Task: estimate the PET-OMAD-S (machine-learned potential) result for Hf3C2N (C2/m).
Answer: V/N 12.0 Å³ per atom

Task: estimate the LDA result for CuAu-type InGaP2 (under biaxial strain of +2% in the (001) plane).
Answer: V/N 22.4 Å³ per atom

Task: estimate the WC result for hcp Pb (P63/mmc).
Answer: V/N 29.7 Å³ per atom
In experiments on it, the volume is 29.31 Å³/atom (diffraction).

Q: What does PET-OMAD-S (machine-learned potential) give for W3MoO12 (I4mm) (-2% biaxial strain in the (001) plane)?
A: The V/N is 13.7 Å³ per atom.

Task: estimate the PBE result for Sc2GaAlN4 (P4/mmm).
Answer: V/N 10.5 Å³ per atom

Task: estimate the rev-vdW-DF2 result for PbVCSn (P3m1).
Answer: V/N 20.1 Å³ per atom

Task: estimate the PBE result for Ba2CdGeO5 (Pmm2).
Answer: V/N 17.4 Å³ per atom

Q: What does r2SCAN give for β-lead(IV) oxide (P42/mnm)?
A: The V/N is 14.2 Å³ per atom.
When it is measured, the volume is 13.87 Å³/atom (diffraction).

Q: What does MACE-MPA-0 (machine-learned potential) give for Li2Ti3NbO8 (R-3m)?
A: The V/N is 11.1 Å³ per atom.

Task: estimate the PET-MAD-S 1.6 (machine-learned potential) result for CuHgSBr (Pmma) (under biaxial strain of +3% in the (100) plane).
Answer: V/N 24.6 Å³ per atom
In experiments on unstrained CuHgSBr (Pmma), the volume is 23.77 Å³/atom (diffraction).

Task: estimate the LDA result for NiO (Fm-3m) (+1.5% biaxial strain in the (001) plane) (remark: not the ground state; doubtful).
Answer: V/N 8.4 Å³ per atom
In the lab, unstrained NiO (Fm-3m) shows a volume of 9.12 Å³/atom (diffraction).

Q: What does PBEsol give for TaWCo6 (P-6m2) (under biaxial strain of -1.2% in the (11-20) plane)?
A: The V/N is 11.1 Å³ per atom.

Task: estimate the PBEsol result for TaNbC2 (P4/mmm).
Answer: V/N 11.0 Å³ per atom

Q: What does PET-OMAD-S (machine-learned potential) give for Sn3GeSi2N8 (Pm)?
A: The V/N is 13.2 Å³ per atom.

Q: What does PET-OMAD-S (machine-learned potential) give for Hf2TiO6 (Immm)?
A: The V/N is 10.1 Å³ per atom.

Task: estimate the PBEsol result for Ga3AlN4 (Amm2) (+1% uniaxial strain parallel to [010]).
Answer: V/N 11.2 Å³ per atom

Task: estimate the GFN1-xTB (tight binding) result for GeSi5 (Imm2).
Answer: V/N 22.4 Å³ per atom

Q: What does CHGNet 0.3.0+D3(BJ) (machine-learned potential) give for BaSrZr2O6 (P4/mmm) (P4/mmm configuration, 33% heteroatomic pairs) (remark: doubtful: the cells may differ in a second way, such as a distortion that only some of them made, so their differences needn't come from the stated change)?
A: The V/N is 14.8 Å³ per atom.

Q: What does PBEsol give for Ti3V2N5 (Immm) (-1.5% uniaxial strain along [100])?
A: The V/N is 8.9 Å³ per atom.

Q: What does rigid-ion Morse (force field) give for SnSiO4 (P2) (+3% uniaxial strain parallel to [100])?
A: The V/N is 14.9 Å³ per atom.

Task: estimate the PBE+rVV10L result for fcc gold.
Answer: V/N 17.6 Å³ per atom
Experiment gives it a volume of 16.88 Å³/atom (293 K, diffraction).

Task: estimate the PBEsol result for Mn5ZnO8 (F-43m).
Answer: V/N 9.7 Å³ per atom

Task: estimate the CHGNet 0.3.0 (machine-learned potential) result for Ru5Pt3Ag2 (Cmmm).
Answer: V/N 15.3 Å³ per atom

Task: estimate the PET-MAD-S 1.6 (machine-learned potential) result for zinc telluride (ZnTe) (P6422).
Answer: V/N 26.0 Å³ per atom
Measurements on ZnTe (F-43m) find a volume of 28.22 Å³/atom (diffraction).

Q: What does PBEsol give for Au5Sb (R32) (under biaxial strain of -1.6% in the (0001) plane)?
A: The V/N is 18.0 Å³ per atom.

Q: What does PET-OMat-S (machine-learned potential) give for HfNbN2 (C2/m)?
A: The V/N is 11.3 Å³ per atom.

Q: What does GFN1-xTB (tight binding) give for karrooite (MgTi2O5) (Cmcm) (at 3 GPa)?
A: The V/N is 9.7 Å³ per atom.
Experimentally, MgTi2O5 (Cmcm) at ambient pressure has a volume of 11.37 Å³/atom (diffraction).

Q: What does EAM (force field) give for Fe2Ni (Cmme)?
A: The V/N is 11.6 Å³ per atom.

Task: estimate the PBEsol result for MgZn2O3 (Imm2).
Answer: V/N 11.8 Å³ per atom

Q: What does PBEsol give for α-Al2O3 (R-3c)?
A: The V/N is 8.6 Å³ per atom.
In experiments on it, the volume is 8.47 Å³/atom (300 K, diffraction).

Q: What does MACE-MPA-0 (machine-learned potential) give for lithium iron nitride (Li3FeN2) (Ibam) (at a pressure of 8 GPa)?
A: The V/N is 8.6 Å³ per atom.

Q: What does SevenNet-0 (machine-learned potential) give for Zn2STe (P3m1)?
A: The V/N is 24.8 Å³ per atom.